α-AlF3 [R-3c, #167]; GGA-PBEsol; lattice constant a: 4.974 angstrom; c-axis lattice parameter: 12.53 angstrom [measured: a = 4.925, c = 12.448 Å (VF3 type)]
In4Al2AsSb5 [P3m1], Ge substituting for Sb (site 1 of 5), 1 in 15; GGA-PBE; lattice constant a: 4.513 angstrom; c-axis lattice parameter: 22.25 angstrom; mean distance between the dopant and its 4 nearest neighbours: 2.584 angstrom; change in average atomic volume: -1.395 %
Nb3V2N5 [Amm2, #38]; GGA-PBEsol; lattice constant a: 2.771 angstrom; b-axis length: 14.27 angstrom; c-axis lattice parameter: 4.939 angstrom; mass density: 7.665 g/cm³; nearest-neighbor distance averaged over all atoms: 2.130 angstrom; shortest interatomic distance: 2.107 angstrom
NbWSSe3 [P3m1, #156]; r2SCAN+rVV10; lattice constant a: 3.349 angstrom; c-axis lattice parameter: 25.68 angstrom
half-Heusler TiNiSn, zirconium substituting for titanium, 1 in 8; GGA-PBEsol; lattice constant a: 5.896 angstrom; mean distance between the dopant and its 4 nearest neighbours: 2.587 angstrom; change in average atomic volume: 1.439 %
ScN [Fm-3m, #225]; DFT-LDA; lattice constant a: 4.436 angstrom [measured: a = 4.5 Å (rock salt)]
4H-SiC [P63mc], Ga substituting for Si (site 2 of 2), 1 in 16; r²SCAN; lattice constant a: 3.084 angstrom; c-axis lattice parameter: 10.15 angstrom; change in average atomic volume: 1.252 %
AgSbSeTe [P3m1, #156], iodine substituting for selenium, under -2% of biaxial strain in the (0001) plane, 1 in 9; GGA-PBE; lattice constant a: 4.151 angstrom; c-axis lattice parameter: 7.348 angstrom; mean distance between the dopant and its 6 nearest neighbours: 3.301 angstrom; change in average atomic volume: 3.595 %
LiCu3 [I4/mmm, #139]; r²SCAN; lattice constant a: 3.587 angstrom; c-axis lattice parameter: 7.215 angstrom
PtRu2GaAl2 [Cmmm]; GGA-PBE; lattice constant a: 4.242 angstrom; b-axis length: 12.69 angstrom; c-axis lattice parameter: 3.107 angstrom; mass density: 10.35 g/cm³; nearest-neighbor distance averaged over all atoms: 2.590 angstrom; shortest interatomic distance: 2.575 angstrom
SiGe2C [P-4m2, #115]; GGA-PBEsol; lattice constant a: 3.567 angstrom; c-axis lattice parameter: 5.162 angstrom
Zr2NbMoN4 [Pmm2, #25], tantalum substituting for niobium, 1 in 4; DFT-LDA; lattice constant a: 3.005 angstrom; b-axis length: 5.464 angstrom; c-axis lattice parameter: 5.208 angstrom; mean distance between the dopant and its 6 nearest neighbours: 2.207 angstrom; change in average atomic volume: -0.023 %
Nb2WCN2 [P3m1, #156], chlorine substituting for carbon, 1 in 4; GGA-PBE; lattice constant a: 2.979 angstrom; c-axis lattice parameter: 8.734 angstrom; mean distance between the dopant and its 6 nearest neighbours: 2.343 angstrom; change in average atomic volume: 3.109 %
GeSi2 [P1], Sn substituting for Ge (site 4 of 4), 1 in 12; GGA-PBEsol; lattice constant a: 3.918 angstrom; b-axis length: 7.828 angstrom; c-axis lattice parameter: 8.757 angstrom; mean distance between the dopant and its 4 nearest neighbours: 2.553 angstrom; change in average atomic volume: 1.222 %
Ga10AlInP10As2 [P1, #1]; GGA-PBEsol; lattice constant a: 7.765 angstrom; b-axis length: 7.873 angstrom; c-axis lattice parameter: 10.28 angstrom
HfNbS4 [P-3m1, #164], tantalum substituting for niobium, 1 in 4; PBE+D3(BJ); lattice constant a: 3.470 angstrom; c-axis lattice parameter: 11.49 angstrom; mean distance between the dopant and its 6 nearest neighbours: 2.483 angstrom; change in average atomic volume: 0.134 %